Computed values

Formula	Space group	Functional	Calculated band-gap energy [eV]	lab value
Ca2MgSi2O7	P-421m	HSE06	6.28	optical gap = 7.0 eV (roughly, between 10 K and room temperature, from the excitation spectra of Eu²⁺)